We ran r2SCAN on a neutral vacancy on the silicon sublattice (next to 8 Nb and 2 Si) in Nb₄Si₃V [C2/c, #15] (32-atom cell) and found that its electronic density of states near the Fermi level (within about 0.4 eV) is 0.587 states/eV per atom.

When neutral tantalum on the gallium site in CuGaTa₄ [I422, #97] (24-atom cell) is calculated with r2SCAN, the electronic density of states near the Fermi level (within about 0.4 eV) is 0.728 states/eV per atom.

We ran HSE06 on the (112̄0) surface of AsAuN₂Ti₄ [P6̄m2, #187] (4.6 Å film) and found that its theoretical energy band gap is 0.0 eV.

When the (101̄0) surface of Mo₄Nb₃W₂ [P3̄m1, #164] (7.8 Å film) is calculated with r2SCAN, the vacuum work function is 4.0 eV.

When neutral titanium on the zirconium site in a sheet of I₄TiZr (36-atom cell, from the pure elements) is calculated with r2SCAN+D3(BJ)-ATM (remark: doubtful: it includes the strain energy of another functional's geometry), the defect formation enthalpy ΔH_f is 0.7 eV.

We ran HSE06 on Tl5HgNb2S8 [I-4m2] (far pair) and found that its theoretical largest energy gap near the Fermi level is 1.490 eV and its theoretical HOMO-LUMO gap is 1.490 eV.

We ran PBEsol on Br₅ClCs₂Ti [I4mm, #107] and found that its volume is 33 Å^3/atom.

We ran LDA on CaCl₆Mn [C2, #5] and found that its largest local magnetic moment (spin contribution) is 3.083 μB.

We ran HSE06 on the (112̄0) surface of magnesium nitride (Mg₃N₂) [R3̄c, #167] (10.8 Å film) and found that its theoretical direct band gap is 1.365 eV. Measurements on bulk Mg3N2 (anti-bixbyite, Ia-3) find a band gap of 2.8 eV.

We ran HSE06 on hafnium substituting for titanium (site 1 of 2) in Ni3Ti-type Pd₃Ti (1 in 12) and found that its electronic density of states near the Fermi level (within about 0.4 eV) is 0.264 states/eV per atom.

When beryllium substituting for germanium in Ga₂GeO₅ [Pnnm, #58] (1 in 4) is calculated with PBEsol, the net μ_spin per cell is 2 μB and the largest local magnetic moment (spin contribution) is 0.647 μB.

When indium substituting for molybdenum in F₆MgMo [R3̄, #148] (1 in 4) is calculated with TM (remark: doubtful: the average over energy may be far from the value at the Fermi level itself, and can even change the other way), the electronic density of states near the Fermi level (within about 0.4 eV) is 0.297 states/eV per atom.

When S substituting for P (site 3 of 4) in In5Ga2P4As3 [Cm] (1 in 12) is calculated with HSE06 (remark: doubtful), the energy of substitution is 0.3 eV.

When Ir₄NbSn₇ [Immm, #71] (close pair) is calculated with MACE-MPA-0 (machine-learned potential), the energy change ΔE on forming the pair from isolated defects is 0.053 eV.

When AlS₂Sn [R3̄m, #166] is calculated with MACE-MPA-0 (machine-learned potential), the lowest Γ-point phonon frequency excluding acoustic modes (imaginary reported as negative) is 38.99 cm⁻¹.

We ran PBEsol on the (010) surface of UCdO4 [Cmmm] (7.1 Å film) and found that its EA is 4.8 eV.

When the (112̄0) surface of Ag₃Co₄Ir [P3m1, #156] (4.0 Å film) is calculated with r2SCAN+rVV10, the electronic density of states near the Fermi level (within about 0.2 eV) is 0.601 states/eV per atom and the largest local magnetic moment (spin contribution) is 2.182 μB.

We ran optB88-vdW on molybdenum substituting for hafnium in Hf₃N [P6₃22, #182] (1 in 18) and found that its electronic density of states near the Fermi level (within about 0.4 eV) is 0.612 states/eV per atom.

We ran r2SCAN+rVV10 on lead substituting for platinum (next to 4 Mn, 6 Ni and 2 Pt) in FeMnNi₄Pt₂ [Pmm2, #25] (1 in 8) and found that its electronic density of states near the Fermi level (within about 0.4 eV) is 0.483 states/eV per atom, its spin polarisation near the Fermi level is -37.42 % and its largest local magnetic moment (spin contribution) is 3.921 μB.

We ran HSE06 on cadmium substituting for silver in AgAl₂LiSe₄ [I4̄2m, #121] (1 in 5) (remark: doubtful: it includes the strain energy of another functional's geometry) and found that its energy of substitution is 1.2 eV.

We ran r2SCAN+SOC on Ge substituting for Ga (12-fold site) in La3Ga3Al8 [Immm] (1 in 9) and found that its electronic density of states near the Fermi level (within about 0.4 eV) is 0.347 states/eV per atom.

When a neutral Te-on-Zn antisite in ZnTe [P-3m1] (36-atom cell) is calculated with revM06, the theoretical largest energy gap near the Fermi level is 3.214 eV and the theoretical HOMO-LUMO gap is 3.214 eV. In the lab, undoped ZnTe (F-43m) shows a band gap of 2.39 eV (2 K).

We ran MACE-MPA-0 (machine-learned potential) on ilmenite-type O₃SnTi (remark: doubtful: it includes the strain energy of another functional's geometry) and found that its heat of formation is -2.5 eV/atom.

When neutral boron in an interstitial position in O₄PtRu [P2₁/c, #14] (24-atom cell) is calculated with PBEsol, the electronic density of states near the Fermi level (within about 0.4 eV) is 0.400 states/eV per atom.